According to optB88-vdW, Ta-site Bi (Bi_Ta) in barium tantalum oxide Ba₃Ta₄O₁₂ [Im3̄m, No. 229] (1/8 substitution) has a density of states within about 0.4 eV of the Fermi level of 0.095 states/eV per atom.
According to MS-B86bl, Zn substituting for Al in Co2AlSi2 [P-3m1] (1 in 9) (remark: doubtful: it includes the strain energy of another functional's geometry) has a substitution energy of 1.03 eV.
Experimentally, GdMn2Si2 (I4/mmm) has a saturation moment per atom of 0.9 μB (tetragonal ThCr2Si2-type, 5 K, vibrating sample magnetometry). At the r²SCAN level, the gadolinium manganese silicide GdMn₂Si₂ [I4/mmm, No. 139] shows a magnetic moment of 2.35 μB/atom.
According to WC, the (100) surface of Ca-Pt-Al compound CaPtAl [Pnma, No. 62] (slab thickness = 14.2 Å) has a work function of 3.65 eV.
According to HSE12+SOC, a (110)-oriented slab of hafnium oxide HfO₂ (ca. 11 Å thick, outermost oxygen exchanged for sulfur) (remark: doubtful) has an electron affinity of 3.47 eV.
According to HSE, the (110) surface of Co-Ni-Cu compound CoNi₄Cu₅ [C2/m, No. 12] (slab thickness = 10.1 Å) has a density of states within about 0.2 eV of the Fermi level of 0.229 states/eV per atom, a spin polarisation near the Fermi level of 2.41 % and a largest spin moment on one atom of 2.032 μB.
According to HSE, InAl₃P₃Sb [R3m, No. 160] has a calculated widest gap near the Fermi level of 1.129 eV and a calculated gap between filled and empty levels of 1.129 eV.
At the r²SCAN+rVV10 level, a neutral Br vacancy (site 1 of 3) in MoBr4 [C2/m] (30-atom cell) shows a net spin moment of the cell of 9 μB and a largest spin moment on one atom of 1.721 μB.
According to r²SCAN, Ba₃In₂As₂P₂ [Cm, No. 8] has a mean distance from As to its nearest neighbour of 2.679 Å and a mean distance from P to its nearest neighbour of 2.583 Å.
According to r²SCAN, Na-site Mn (Mn_Na) in sodium technetium oxide Na₄TcO₅ [I4, No. 79] (1/12 substitution) (remark: doubtful: the cells may be in different spin or electronic states, so their differences needn't come from the stated change) has a density of states within about 0.4 eV of the Fermi level of 0.172 states/eV per atom.
At the GGA-PBEsol level, the (100) surface of CaCo₂SiP [I4mm, No. 107] (slab thickness = 3.8 Å) shows a surface energy of 1.84 J/m2.
At the MS-B86bl level, the V-W-Ir-Rh compound VWIrRh₅ [Amm2, No. 38] shows a density of states within about 0.4 eV of the Fermi level of 0.626 states/eV per atom and an energy of mixing from W2IrRh5 and V2IrRh5 in the Amm2 structure of -6.014 meV/atom.
At the GGA-PBEsol level, the (010) surface of strontium indium aluminum silicide Sr₃InAlSi₂ [Imm2, No. 44] (slab thickness = 9.5 Å) shows a work function of 3.15 eV.
At the HSE12 level, the barium gold zinc phosphide Ba₃Au₂Zn₂P₄ [P3̄m1, No. 164] shows a density of states within about 0.4 eV of the Fermi level of 0.078 states/eV per atom.
According to HISS, Nb-site Mn (Mn_Nb) in Nb-Pd-Al compound NbPd₂Al₃ [P4/mmm, No. 123] (1/4 substitution) has a density of states within about 0.4 eV of the Fermi level of 0.260 states/eV per atom, a spin polarisation near the Fermi level of -6.18 %, a net spin moment of the cell of 3.366 μB and a largest spin moment on one atom of 4.223 μB.
At the SevenNet-l3i5 (machine-learned potential) level, RbKSc₂As₂O [I4mm, No. 107] shows a volume of 24.2 Å³/atom.
According to r²SCAN, I substituting for Se in Cu3SbSe4 [P-43m] (1 in 16) has a density of states within about 0.4 eV of the Fermi level of 0.417 states/eV per atom.
According to PBEsol+DMFT, Mn substituting for Fe in FeAsO4 [C2] (1 in 4) has a largest lasting moment of a d shell in the paramagnet of 4.681 μB and a largest instantaneous moment of a d shell of 4.712 μB.
At the rMS-RPBEl level, LaPd2GaGe [P4/nmm] shows a density of states within about 0.2 eV of the Fermi level of 0.623 states/eV per atom.
According to r²SCAN, the indium lead oxide In₇PbO₁₂ [P1, No. 1] (intermediate defect pair) (remark: doubtful: the reference from which the result counts may be unsound) has an interaction energy of the pair (negative for attraction) of -0.479 eV.
At the HSE level, the (110) surface of tantalum sulfide Ta₂S₃ [P2₁/m, No. 11] (slab thickness = 11.4 Å) (remark: doubtful: this k-mesh is coarse for a metal) shows an electron affinity of 3.24 eV.
At the vdW-DF-cx level, Ge substituting for N (site 2 of 2) in orthorhombic ZnSiN2 [Pna21] (1 in 16) shows a net spin moment of the cell of 1 μB and a largest spin moment on one atom of 0.400 μB.
According to optB88-vdW, H substituting for O (site 1 of 6) in TaNbO5 [C2] (1 in 20) has a calculated widest gap near the Fermi level of 2.540 eV and a calculated gap between filled and empty levels of 0.000 eV.
At the r²SCAN level, the Ta-W-Mo compound Ta₃W₂Mo [P2/m, No. 10] shows a lattice constant a of 2.822 Å, a lattice constant b of 4.561 Å, a lattice constant c of 7.824 Å, a density of 16.59 g/cm³, a mean distance to the nearest neighbour of 2.716 Å and a β of the conventional cell of 90.84 °.